At the PET-OMat-S (machine-learned potential) level, RuFe in Pm-3m shows an isotropic shear modulus μ (Hill approximation) of 92.53 GPa, a Hill Young's modulus E_H of 238.0 GPa, an elastic stiffness constant C11 of 248.2 GPa, an elastic stiffness constant C12 of 153.9 GPa, an elastic stiffness constant C44 of 145.0 GPa and a ν (Hill average) of 0.286.

In experiments on SnS (Pnma), the shear modulus is 23.1 GPa (at room temperature, from the speeds of sound, on a sintered polycrystal), the Young's modulus is 39.6 GPa (ultrasonic pulse echo) and the transverse speed of sound is 1.701 km/s (ultrasonic pulse echo). In experiments on SnS (orthorhombic, Pnma), the Debye temperature is 270 K (80 K). According to PBEsol, rock-salt SnS in Fm-3m has an isotropic shear modulus μ (Hill approximation) of 33.16 GPa, a Hill Young's modulus E_H of 84.29 GPa, an elastic stiffness constant C44 of 18.94 GPa, a polycrystalline shear wave velocity of 2.503 km s⁻¹ and a Debye temperature from elastic constants of 288.9 K.

At the PET-OMAD-S (machine-learned potential) level, MoWSi₂C₄ in P3m1, trigonal shows an isotropic shear modulus μ (Hill approximation) of 82.44 GPa, a Hill Young's modulus E_H of 220.6 GPa, an elastic stiffness constant C11 of 340.0 GPa, an elastic stiffness constant C12 of 144.3 GPa, an elastic stiffness constant C13 of 157.1 GPa and an elastic stiffness constant C33 of 466.6 GPa.

According to Stillinger-Weber (force field), HgZnSe2 in P63mc has an isotropic shear modulus μ (Hill approximation) of 22.44 GPa, a Hill Young's modulus E_H of 59.75 GPa, an elastic stiffness constant C11 of 100.2 GPa, an elastic stiffness constant C12 of 47.42 GPa, an elastic stiffness constant C13 of 38.57 GPa and an elastic stiffness constant C33 of 84.48 GPa.

At the MACE-MPA-0 (machine-learned potential) level, ReLa₂O₅ in P4/n, tetragonal shows an isotropic shear modulus μ (Hill approximation) of 51.25 GPa, a Hill Young's modulus E_H of 136.2 GPa, an elastic stiffness constant C11 of 213.2 GPa, an elastic stiffness constant C12 of 99.49 GPa, an elastic stiffness constant C13 of 94.65 GPa and an elastic stiffness constant C33 of 188.3 GPa.

In the lab, HgTe (F-43m) shows a shear modulus of 14.7 GPa and a Young's modulus of 39.4 GPa (290 K, Hill average from single-crystal stiffnesses). According to PBE+D3, wurtzite HgTe in P63mc has an isotropic shear modulus μ (Hill approximation) of 10.70 GPa, a Hill Young's modulus E_H of 29.41 GPa, an elastic stiffness constant C11 of 53.67 GPa, an elastic stiffness constant C12 of 35.52 GPa, an elastic stiffness constant C13 of 26.72 GPa and an elastic stiffness constant C33 of 66.26 GPa.

At the MACE-MPA-0 (machine-learned potential) level, Cu₇Mo₆ in R-3m, rhombohedral shows an isotropic shear modulus μ (Hill approximation) of 78.93 GPa, a Hill Young's modulus E_H of 214.3 GPa, an elastic stiffness constant C11 of 361.4 GPa, an elastic stiffness constant C12 of 216.0 GPa, an elastic stiffness constant C13 of 178.7 GPa and an elastic stiffness constant C33 of 390.3 GPa.

According to MACE-MPA-0 (machine-learned potential), TiCsOSe in Pmm2, orthorhombic (remark: doubtful: it relaxed to a cell whose proportions differ from the given one's by over 8%) has an isotropic shear modulus μ (Hill approximation) of 7.77 GPa, a Hill Young's modulus E_H of 21.62 GPa, a ν (Hill average) of 0.391, a polycrystalline P-wave velocity of 3.276 km s⁻¹, a polycrystalline shear wave velocity of 1.389 km s⁻¹ and a Debye temperature from elastic constants of 153.2 K.

At the PBE+D4 level, In2PSb in P-4m2 (remark: doubtful) shows an isotropic shear modulus μ (Hill approximation) of 21.89 GPa, a Hill Young's modulus E_H of 57.45 GPa, an elastic stiffness constant C11 of 83.51 GPa, an elastic stiffness constant C12 of 29.35 GPa, an elastic stiffness constant C13 of 40.20 GPa and an elastic stiffness constant C33 of 72.52 GPa.

In experiments on Zr3N4 (Pnma), the Young's modulus is 171.5 GPa (film, mean of five paired hardness and modulus readings). At the PBEsol level, Zr₃N₄ in I-43d, cubic shows an isotropic shear modulus μ (Hill approximation) of 16.30 GPa, a Hill Young's modulus E_H of 46.66 GPa, an elastic stiffness constant C11 of 117.4 GPa, an elastic stiffness constant C12 of 110.7 GPa and an elastic stiffness constant C44 of 39.66 GPa.

According to MACE-MPA-0 (machine-learned potential), Ni₃IrGe₂Si₂ in Pm, monoclinic has an isotropic shear modulus μ (Hill approximation) of 69.67 GPa, a Hill Young's modulus E_H of 181.5 GPa, a ν (Hill average) of 0.302, a polycrystalline P-wave velocity of 5.302 km s⁻¹, a polycrystalline shear wave velocity of 2.821 km s⁻¹ and a Debye temperature from elastic constants of 394.1 K.

Experimentally, NbP (I41md) has a C11 of 350 GPa (tetragonal non-centrosymmetric, single crystal, 77 K, ultrasound pulse-echo) and a C33 of 270 GPa (tetragonal non-centrosymmetric, single crystal, 77 K, ultrasound pulse-echo). According to PET-OMAD-S (machine-learned potential), NbP in I41md has an isotropic shear modulus μ (Hill approximation) of 92.13 GPa, a Hill Young's modulus E_H of 235.4 GPa, an elastic stiffness constant C11 of 288.3 GPa, an elastic stiffness constant C12 of 153.4 GPa, an elastic stiffness constant C13 of 121.0 GPa and an elastic stiffness constant C33 of 237.2 GPa.

According to rev-vdW-DF2, B₄N₃P in P-6m2, hexagonal has an isotropic shear modulus μ (Hill approximation) of 60.63 GPa, a Hill Young's modulus E_H of 153.2 GPa, an elastic stiffness constant C11 of 610.8 GPa, an elastic stiffness constant C12 of 207.1 GPa and an elastic stiffness constant C13 of -0.91 GPa.

According to SevenNet-l3i5 (machine-learned potential), ZrHfBa₂O₆ in P4/mmm, tetragonal has an isotropic shear modulus μ (Hill approximation) of 93.10 GPa, a Hill Young's modulus E_H of 232.2 GPa, an elastic stiffness constant C11 of 298.2 GPa, an elastic stiffness constant C12 of 80.55 GPa, an elastic stiffness constant C13 of 80.17 GPa and an elastic stiffness constant C33 of 298.1 GPa.

According to MACE-MPA-0 (machine-learned potential), In₄P₂BiSb in R3m, rhombohedral has an isotropic shear modulus μ (Hill approximation) of 14.10 GPa, a Hill Young's modulus E_H of 38.30 GPa, an elastic stiffness constant C11 of 69.02 GPa, an elastic stiffness constant C12 of 35.07 GPa, an elastic stiffness constant C13 of 33.21 GPa and an elastic stiffness constant C33 of 65.59 GPa.

At the SevenNet-0+D3(BJ) (machine-learned potential) level, Bi₂ScLaO₆ in R3, rhombohedral (remark: doubtful: the cell is unstable against strain in DFT) shows an isotropic shear modulus μ (Hill approximation) of 21.99 GPa, a Hill Young's modulus E_H of 60.73 GPa, an elastic stiffness constant C11 of 141.1 GPa, an elastic stiffness constant C12 of 106.7 GPa, an elastic stiffness constant C13 of 57.73 GPa and an elastic stiffness constant C33 of 90.14 GPa.

According to MACE-MPA-0 (machine-learned potential), Al₂CoRu in I4₁/amd, tetragonal has an isotropic shear modulus μ (Hill approximation) of 116.6 GPa, a Hill Young's modulus E_H of 289.4 GPa, a highest Γ-point phonon frequency of the simulation cell of 382.1 1/cm, an energy measured from that of the P4/mmm ordering with an unlike-pair fraction of 33% of -4.199 meV per atom, a ν (Hill average) of 0.241 and a polycrystalline P-wave velocity of 6.990 km s⁻¹.

According to MACE-MPA-0 (machine-learned potential), SnSi₂Ge₃ in Cm, monoclinic (ordered, space group Cm) has an isotropic shear modulus μ (Hill approximation) of 29.86 GPa, a Hill Young's modulus E_H of 77.38 GPa, a highest Γ-point phonon frequency of the simulation cell of 309.7 1/cm, an energy per atom referenced to the Cc atomic arrangement of 7.603 meV per atom, a ν (Hill average) of 0.296 and a Vickers hardness (empirical model) of 4.509 GPa.

According to MACE-MPA-0 (machine-learned potential), Ni₂CoTeO₆ in R3, rhombohedral has an isotropic shear modulus μ (Hill approximation) of 68.10 GPa, a Hill Young's modulus E_H of 180.2 GPa, an elastic stiffness constant C11 of 281.5 GPa, an elastic stiffness constant C12 of 133.4 GPa, an elastic stiffness constant C13 of 104.7 GPa and an elastic stiffness constant C33 of 283.1 GPa.

According to SevenNet-l3i5 (machine-learned potential), LiAlTe2 in R-3m has an isotropic shear modulus μ (Hill approximation) of 17.68 GPa, a Hill Young's modulus E_H of 45.64 GPa, an elastic stiffness constant C11 of 66.75 GPa, an elastic stiffness constant C12 of 25.89 GPa, an elastic stiffness constant C13 of 20.42 GPa and an elastic stiffness constant C33 of 61.35 GPa.

At the LAK level, ScLuO₃ in P3m1, trigonal (remark: doubtful: the cell is unstable against strain in DFT) shows an isotropic shear modulus μ (Hill approximation) of 56.79 GPa, a Hill Young's modulus E_H of 153.4 GPa, an elastic stiffness constant C11 of 305.1 GPa, an elastic stiffness constant C12 of 143.3 GPa, an elastic stiffness constant C13 of 117.0 GPa and an elastic stiffness constant C33 of 211.7 GPa.

At the MACE-MPA-0 (machine-learned potential) level, Rh₄CuZnO₈ in F-43m, cubic shows an isotropic shear modulus μ (Hill approximation) of 40.78 GPa, a Hill Young's modulus E_H of 112.7 GPa, an elastic stiffness constant C11 of 194.8 GPa, an elastic stiffness constant C12 of 140.2 GPa and an elastic stiffness constant C44 of 53.41 GPa.

At the SevenNet-0 (machine-learned potential) level, ZrHfGe₂O₈ in Pm, monoclinic shows an isotropic shear modulus μ (Hill approximation) of 48.13 GPa, a Hill Young's modulus E_H of 123.8 GPa, a ν (Hill average) of 0.286, a polycrystalline P-wave velocity of 5.005 km s⁻¹, a polycrystalline shear wave velocity of 2.739 km s⁻¹ and a Debye temperature from elastic constants of 400.4 K.

At the PET-MAD-S 1.6+D3(BJ) (machine-learned potential) level, Cd₂STe in P3m1, trigonal shows an isotropic shear modulus μ (Hill approximation) of 14.37 GPa, a Hill Young's modulus E_H of 39.27 GPa, an elastic stiffness constant C11 of 69.71 GPa, an elastic stiffness constant C12 of 39.31 GPa, an elastic stiffness constant C13 of 35.93 GPa and an elastic stiffness constant C33 of 79.56 GPa.